Within r2SCAN+rVV10, a (0001) slab of LuOCl (lutetium oxychloride) [R-3m] is found to have an ionization energy of 8.2 eV.

Within r2SCAN+rVV10, a (110) slab of BaPtRa [F-43m] is found to have a surface energy of 0.6 J/m2.

DyRhSi [Pnma] was studied in r²SCAN, where its volume equals 18 Å³/atom.

Within r²SCAN, Ga5NiU [P4/mmm] is found to have a volume of 17 Å³/atom. Measurements on Ga5NiU (P4/mmm) find a volume of 17.32 Å³/atom (diffraction).

Within our DFT code (r2SCAN), ZnTe with 10^16.7 copper dopant atoms per cubic centimetre, synthesized at 420 °C with the anion share set to 0.9 (remark: an upper limit) is found to have a log10 of the compensating charge per cm³ of 12.

Within VASP (PBE, half hole), H3CO–Si–Si–H dimers is found to have a O 1s shift of -0.21 eV, a Si 2p shift of the left atom of 0.90 eV and a Si 2p shift of the right atom of 0.23 eV.

Within PBE, Lu2N2OY [Immm] is found to have a net magnetic moment of 0.0 μB/atom.

Within r²SCAN, ErIr2Sc [Fm-3m] is found to have a volume of 18 Å³/atom.

Within our DFT code (r2SCAN), GaAs:Be (5% GaP, [Be] = 10^19.05 cm⁻³, growth temperature 850 °C, anion share 0.53) is found to have a log10 of the holes per cm³ of 18.94.

A (0001) slab of Ga2InNi2 [P-3m1] (spin-unpolarized) was studied in r²SCAN, where its work function equals 4.0 eV.

A (011) slab of Cu2Y [Imma] was studied in r2SCAN+rVV10, where its surface energy equals 1.4 J/m2.

Within r2SCAN+rVV10, AlKTe2 [I4/mcm] is found to have a net magnetic moment of 0.0 μB/atom.

Si, doped with 10^20.7 cm⁻³ B, grown at 1200 °C was studied in VASP (PBEsol with hybrid band edges), where its log10 of the holes per cm³ equals 20.70, its log10 of the solubility per cm³ equals 19.95 and its supersaturation equals 0.478 eV.

Within r²SCAN, Al4EuY [F-43m] is found to have a net magnetic moment of 0.0 μB/atom.

RbCdBr3 (rubidium cadmium bromide) [Pnma] was studied in r2SCAN+rVV10, where its formation energy equals -1.5 eV/atom. When it is measured, the formation enthalpy is -727 kJ/mol (by solution calorimetry).

Cd2P2O7 (cadmium pyrophosphate) [C2/m] was studied in r²SCAN, where its formation energy equals -2.1 eV/atom.